Crystal & Symmetry & System & Theory & Remark & Result & lab value \\
\hline
Ag4Cu & P4/mmm & Mg substituting for Ag (site 5 of 5), 12.5% Mg & BEEF-vdW & - & DOS within ~0.4 eV of EF 0.290 states/eV per atom & - \\
ordered HfSe1.5Te0.5 & C2/m & point defect Sb_{Te}, 1 in every 4 substituted & r2SCAN & - & DOS within ~0.4 eV of EF 0.160 states/eV per atom & - \\
L12 PtNi3 & - & point defect Pd_{Ni}, 1 in every 24 substituted & PBEsol & - & DOS within ~0.4 eV of EF 1.516 states/eV per atom; spin polarisation in the vicinity of the Fermi level -48.54 %; total spin moment ms of the cell 18.03 μ_B; largest single-site spin moment (m_max) 0.718 μ_B & - \\
La2RuCo3 & P63/mmc & point defect Ag_{Ru}, 1 in every 6 substituted & PBEsol & - & DOS within ~0.4 eV of EF 1.351 states/eV per atom & - \\
La5Zn2Te & I4/mcm & neutral Te interstitial, 32-atom cell & PBEsol & - & DOS within ~0.4 eV of EF 1.051 states/eV per atom & - \\
YPt2Si & Pnma & - & LDA & - & DOS within ~0.4 eV of EF 0.378 states/eV per atom & - \\
SrPd2Zn & C2/m & neutral Pd-on-Sr antisite (20-fold site), 36-atom cell & vdW-DF2 & - & DOS within ~0.4 eV of EF 0.301 states/eV per atom & - \\
GeSi5C6 & Cm & point defect Al_{Si} (site 4 of 5), doped with 6.67% aluminum & HISS & - & DOS within ~0.4 eV of EF 0.046 states/eV per atom & - \\
ScZr9In2 & P4/mmm & point defect Pb_{In}, 1 in every 4 substituted & r2SCAN & - & DOS within ~0.4 eV of EF 1.081 states/eV per atom & - \\
Ca3Cu7MgZn & R3m & - & LDA & - & DOS within ~0.4 eV of EF 0.487 states/eV per atom & - \\
Pb2HfRuO6 & I4/m & neutral O vacancy (site 2 of 2), 30-atom cell & r2SCAN+rVV10 & - & DOS within ~0.4 eV of EF 0.215 states/eV per atom; spin polarisation in the vicinity of the Fermi level -97.40 %; total spin moment ms of the cell 6 μ_B; largest single-site spin moment (m_max) 1.531 μ_B & - \\
Mn5Si3 & P63/mcm & point defect Sb_{Si}, doped with 16.7% antimony & HSE06 & doubtful: the cells may be in different spin or electronic states, so their differences needn't come from the stated change & DOS within ~0.4 eV of EF 0.356 states/eV per atom; total spin moment ms of the cell 38.27 μ_B & - \\
Ba3Zn2Sn4 & C2/m & - & PBEsol & - & DOS within ~0.4 eV of EF 0.352 states/eV per atom & - \\
MgRh3Zn2O8 & R-3m & neutral point defect V_{Rh}, periodic cell with 28 atoms & PBEsol & - & DOS within ~0.4 eV of EF 0.569 states/eV per atom & - \\
TiCo2Al2 & I4/mmm & neutral point defect V_{Al}, periodic cell with 25 atoms & PBEsol & - & DOS within ~0.4 eV of EF 0.969 states/eV per atom; spin polarisation in the vicinity of the Fermi level -27.05 %; total spin moment ms of the cell 12.97 μ_B; largest single-site spin moment (m_max) 1.389 μ_B & - \\
Y2InSn2 & P4/mbm & - & HSEsol & - & DOS within ~0.4 eV of EF 0.423 states/eV per atom & - \\
ZrMoN2 & P-6m2 & - & HISS & - & DOS within ~0.4 eV of EF 0.274 states/eV per atom & - \\
ZrTa5Al2C4 & P-3m1 & point defect Hf_{Ta} (site 3 of 3), 1 in every 20 substituted & HISS & - & DOS within ~0.4 eV of EF 0.221 states/eV per atom & - \\
FePdNi & P-6m2 & - & PBEsol & - & DOS within ~0.4 eV of EF 0.839 states/eV per atom; spin polarisation in the vicinity of the Fermi level -52.50 %; largest single-site spin moment (m_max) 2.865 μ_B & - \\
ordered NbWS3.5Te0.5 & Cm & point defect Ta_{Nb} (6-fold site), 1 in every 8 substituted & HSE06+D3(BJ) & doubtful: the cell isn't fully relaxed & DOS within ~0.4 eV of EF 0.345 states/eV per atom & - \\
Ta3Nb4C3N4 & P3m1 & - & SCAN & - & DOS within ~0.4 eV of EF 0.441 states/eV per atom & - \\
rock-salt ScS & Fm-3m & point defect Zn_{Sc}, doped with 12.5% zinc & HISS & - & DOS within ~0.4 eV of EF 0.485 states/eV per atom & - \\
hcp Co & P63/mmc & - & HSE06 & - & DOS within ~0.4 eV of EF 0.543 states/eV per atom; spin polarisation in the vicinity of the Fermi level -64.26 %; largest single-site spin moment (m_max) 2.000 μ_B & ordered moment = 1.71 μB (powder, for Co) \\
L12 Fe3Ge & - & - & optB88-vdW & - & DOS within ~0.4 eV of EF 0.934 states/eV per atom; spin polarisation in the vicinity of the Fermi level -52.28 %; largest single-site spin moment (m_max) 2.127 μ_B & ordered moment = 2.2 μB (for Fe, magnetization and Mossbauer spectroscopy) \\
MnCoSb & Fm-3m & - & PBEsol & - & DOS within ~0.4 eV of EF 0.455 states/eV per atom; spin polarisation in the vicinity of the Fermi level 15.97 %; largest single-site spin moment (m_max) 3.521 μ_B & - \\
Hf2ZrCr2N5 & R-3m & neutral point defect V_{N} (next to 6 Cr), periodic cell with 40 atoms & r2SCAN & - & DOS within ~0.4 eV of EF 0.263 states/eV per atom; spin polarisation in the vicinity of the Fermi level -28.57 %; total spin moment ms of the cell 18.55 μ_B; largest single-site spin moment (m_max) 2.597 μ_B & - \\
Nb4WSi3 & I4/mcm & - & PBEsol & - & DOS within ~0.4 eV of EF 0.564 states/eV per atom & - \\
2H-TaSe2 & - & point defect Nb_{Ta}, 1 in every 8 substituted & HSE06+D3(BJ) & doubtful: the cells may differ in a second way, such as a distortion that only some of them made, so their differences needn't come from the stated change & DOS within ~0.4 eV of EF 0.433 states/eV per atom & - \\
B2 CoFe & Pm-3m & - & vdW-DF2 & - & DOS within ~0.4 eV of EF 0.978 states/eV per atom; spin polarisation in the vicinity of the Fermi level -68.58 %; largest single-site spin moment (m_max) 2.753 μ_B & ordered moment = 3.05 μB (ordered CsCl type, for Fe, approximate) \\
Sb2AsTeSe & C2/m & - & r2SCAN+D3(BJ) & - & DOS within ~0.4 eV of EF 0.147 states/eV per atom; mixing enthalpy with respect to C2/m Sb2AsTe2 and C2/m Sb2AsSe2 15.96 meV per atom & - \\
Ti6InBi & Pm-3 & neutral point defect V_{In}, periodic cell with 32 atoms & r2SCAN & - & DOS within ~0.4 eV of EF 1.474 states/eV per atom & - \\
Hf2PdAl3 & P63/mmc & - & vdW-DF2 & - & DOS within ~0.4 eV of EF 0.804 states/eV per atom & - \\